Calculated properties

According to DFT-r2SCAN, ReAs4 (space group P-1) has a formation energy from the elements of -0.05 eV atom⁻¹.
At the DFT-PBEsol level, TaO (space group Pm-3m) shows a formation energy from the elements of -2.07 eV atom⁻¹.
According to DFT-r2SCAN, Ti6Rb2O13 (space group C2/m) has a formation energy from the elements of -3.19 eV atom⁻¹.
At the r2SCANh level, Cu4ZrTe4 (space group I-42m) shows a formation energy from the elements of -0.46 eV atom⁻¹.
At the DFT-r2SCAN level, Fe5Mn5Si6 (space group Amm2) shows a formation energy from the elements of -0.34 eV atom⁻¹.
At the DFT-HSE06 level, BeSr2P2 (space group Cmc2_1) shows a formation energy from the elements of -1.00 eV atom⁻¹.
According to DFT-r2SCAN, ScBiO4 (space group I4_1md) has a formation energy from the elements of -2.12 eV atom⁻¹.
According to r2SCAN+rVV10, zabuyelite (Li2CO3) has a formation energy from the elements of -2.05 eV atom⁻¹. Measurements on Li2CO3 (C2/c) find a formation enthalpy of -1200 kJ/mol (thermochemical compilation).
According to DFT-r2SCAN, TiHfN (space group Cmmm) has a formation energy from the elements of -1.39 eV atom⁻¹.
At the r2SCAN+rVV10 level, MgB12 (space group Fm-3m) shows a formation energy from the elements of -0.01 eV atom⁻¹. As measured, MgB12 (phase not stated) has a formation enthalpy of -221.8 kJ/mol, or -0.1768 eV/atom (298 K).
According to DFT-r2SCAN, InCuTeS (space group Cc) has a formation energy from the elements of -0.48 eV atom⁻¹.
According to DFT-r2SCAN, ScCd2SbO6 (space group P2_1/c) has a formation energy from the elements of -2.09 eV atom⁻¹.
According to DFT-r2SCAN, Al3Fe4Mn (space group P4/mmm) has a formation energy from the elements of -0.17 eV atom⁻¹.
At the DFT-r2SCAN level, Fe3B4 (space group Immm) shows a formation energy from the elements of -0.15 eV atom⁻¹.
At the DFT-HSE06 level, Nb2BaO6 (space group Pmma) shows a formation energy from the elements of -2.92 eV atom⁻¹.
At the r2SCAN+rVV10 level, MoIn15Se16S8 (space group Cm) shows a formation energy from the elements of -0.57 eV atom⁻¹.
At the DFT-PBEsol level, Cu9BaGe4 (space group I4/mcm) shows a formation energy from the elements of -0.19 eV atom⁻¹.
At the r2SCAN+rVV10 level, Zn15Ho2Li2 (space group R-3m) shows a formation energy from the elements of -0.29 eV atom⁻¹.
At the DFT-HSE06 level, TmBiO3 (space group R3c) shows a formation energy from the elements of -2.42 eV atom⁻¹.
According to DFT-HSE06, MoSc6La17O36 (space group P1) has a formation energy from the elements of -3.47 eV atom⁻¹.
According to r2SCAN+rVV10, Mo2AuBiO8 (space group C2/m) has a formation energy from the elements of -1.68 eV atom⁻¹.
At the DFT-r2SCAN level, Nb2OF8 (space group C2/m) shows a formation energy from the elements of -3.23 eV atom⁻¹.
According to DFT-r2SCAN, Li3PdAu4 (space group P4/mmm) has a formation energy from the elements of -0.43 eV atom⁻¹.
At the DFT-HSE06 level, Bi2Se3O10 (space group C2/c) shows a formation energy from the elements of -0.91 eV atom⁻¹.